First-principles data

With rev-vdW-DF2, we obtain for C₂HfSi (space group P6̄m2, hexagonal) a V/N of 13 A^3/atom.
With PBE, we obtain for O₈SiSn₃ (space group Cmmm, orthorhombic) a longest Sn bond length in the first coordination shell of 2.105 Å.
Calculations on CdO (cadmium monoxide) (space group Fm3̄m, cubic) with LDA yield an arithmetic mean of the Voigt and Reuss shear moduli of 49.62 GPa, a Young's modulus E in the Hill approximation of 135.1 GPa, an elastic tensor component C11 of 236.3 GPa, an elastic tensor component C12 of 125.6 GPa, an elastic tensor component C44 of 46.11 GPa and a νH of 0.361.
With SevenNet-l3i5 (machine-learned potential), we obtain for La₄N₂O₃ (space group Pnnm, orthorhombic) a V/N of 18 A^3/atom.
Calculations on cubic triiron tetraoxide (uniaxially strained by +2.4% along [111]) with CHGNet 0.3.0 (machine-learned potential) (remark: not the ground state) yield a V/N of 11 A^3/atom. As measured, unstrained Fe3O4 (Fd-3m) has a volume of 10.57 Å³/atom (diffraction).
Calculations on AlN (aluminium nitride) (space group Fm3̄m, cubic) with RPBE yield an E_f of -1.3 eV/atom. In experiments on AlN (hexagonal, P63mc), the formation enthalpy is -318.6 kJ/mol.
Calculations on HfN₆Zr₅ (space group P6̄m2, hexagonal) (ε_biax = +1% in the (101̄0) plane) with PET-OMat-S (machine-learned potential) yield a V/N of 12 A^3/atom.
Calculations on HfN₃TiZr (space group P3m1, trigonal) with r2SCAN yield a V/N of 11 A^3/atom.
Calculations on TiSnSi2O8 (space group Immm) with SevenNet-0 (machine-learned potential) yield a lowest optical phonon frequency at Γ (imaginary shown as negative) of 110.9 cm⁻¹.
With MACE-MPA-0 (machine-learned potential), we obtain for Al₂Ta (space group Cmmm, orthorhombic) an E_f of -0.2 eV/atom.
With PBEsol, we obtain for CN₄Zr₅ (space group C2/m, monoclinic) (ε_biax = +1% in the (001) plane) a cell parameter a of 10.85 Å, a lattice constant b of 3.270 Å, a length of lattice vector c of 7.905 Å, a density ρ of 7.147 g cm⁻³, an average nearest-neighbor distance ⟨dNN⟩ of 2.277 Å and a minimum distance from Zr to its nearest neighbors of 2.265 Å.
With PBEsol, we obtain for Pb2TiSnO6 (space group P4/mmm) a V/N of 13 A^3/atom.
With SevenNet-l3i5 (machine-learned potential), we obtain for AgAlCo (space group R3m, rhombohedral) an E_f of 0.1 eV/atom.
Calculations on NbO₆Sr₂Zr (space group P4/mmm, tetragonal) with PBEsol (remark: doubtful: it includes the strain energy of another functional's geometry) yield an E_f of -3.2 eV/atom.
With SevenNet-l3i5 (machine-learned potential), we obtain for HfO₄Ti (space group Cmmm, orthorhombic) (ε_biax = +0.8% in the (001) plane) a V/N of 12 A^3/atom.
With GFN1-xTB (tight binding), we obtain for W2MoReS8 (space group P-6m2) (remark: doubtful: it relaxed to a cell whose proportions differ from the given one's by over 8%) a V/N of 17 A^3/atom.